DFT results

PBEsol gives orthorhombic S1 Se1 Te1 Zn3 (Imm2) a theoretical smallest valence-to-conduction band gap at the same k-point of 1.073 eV.
r2SCAN predicts that the (001) face of monoclinic Ga2 Ge1 Sr2 (C2/m) (10.5 Å thin film) has an E_vac − EF of 2.7 eV.
optB88-vdW predicts that a neutral Al-site vacancy in rhombohedral Ag1 Al1 Sc4 Zn2 (R3̄m) (supercell size: 32 atoms) has a DOS within ~0.4 eV of EF of 0.952 states/eV per atom.
r2SCAN gives monoclinic Au4 In1 Pd1 (C2/m) an average volume per atom of 18 A^3/atom.
vdW-DF-C09 predicts that a (100) film of CaIrP (about 8 Å thick (on the ordered crystal's own axes), with La for the outermost Ca) has a DOS within ~0.2 eV of EF of 0.495 states/eV per atom.
PBEsol gives tetragonal ordered Cd₀.₂Zn₀.₈O (I4̄) an E_f of -1.4 eV atom⁻¹.
EAM (force field) gives hexagonal Co1 Fe3 Ta2 (P6₃/mmc) (remark: without LO-TO splitting) a maximum zone-center phonon frequency (no LO-TO splitting) of 428 cm-1.
PBEsol gives orthorhombic La4 Sb1 Se3 (Pmmm) a DOS within ~0.4 eV of EF of 0.575 states/eV per atom.
r2SCAN predicts that Ir substituting for Al in L12 TiAl3 (Pm-3m) (1 in 24) has a DOS within ~0.4 eV of EF of 0.438 states/eV per atom.
PBEsol gives hexagonal Ge1 Ru1 Ta1 (P6̄m2) a C13 of 107.7 GPa, a C33 of 425.3 GPa, a C44 of 69.47 GPa, a Poisson's ratio νH in the Hill approximation of 0.326, a longitudinal wave velocity of the polycrystalline aggregate of 5.304 km s⁻¹ and a polycrystalline transverse sound velocity of 2.695 km s⁻¹.
r2SCAN gives the (110) face of orthorhombic Co6 Fe1 Ni2 (Immm) (9.3 Å thin film) (remark: doubtful) a degree of spin polarisation around EF of -63.18 %.
HLE16 gives Gd2Ti2O7 (Fd-3m) a maximum spin magnetic moment on a single atom of 6.648 Bohr magnetons. When it is measured, the ordered moment is 6.7 μB (for Gd, give or take 0.1, the largest, on the ordered three quarters of sites, at 0.03 K, by neutron diffraction, on a powder).
r²SCAN+rVV10 predicts that a two-dimensional crystal of rhombohedral P1 S3 Sn1 (R3̄) (2-layer slab) has a VBM depth below vacuum of 5.9 eV.
PBEsol predicts that a Bi-on-Sn substitution in tetragonal O8 Si1 Sn6 (I4̄m2) (site fraction 1/12) (remark: doubtful: the moment doesn't fit the electron count, so bands are partly filled on this k-mesh) has a cell spin magnetic moment of 0.556 Bohr magnetons and a maximum spin magnetic moment on a single atom of 0.054 Bohr magnetons.
r2SCAN gives a neutral Mg vacancy (next to 12 Mg) in Mg7Sc (I4/mmm) (72-atom cell) an average outward displacement of the defect's nearest neighbors of -0.019 Å and a maximum host-atom displacement of 0.066 Å.
LAK predicts that tetragonal Ba1 Mg1 O8 Ru2 (I4̄) has a maximum spin magnetic moment on a single atom of 1.045 Bohr magnetons.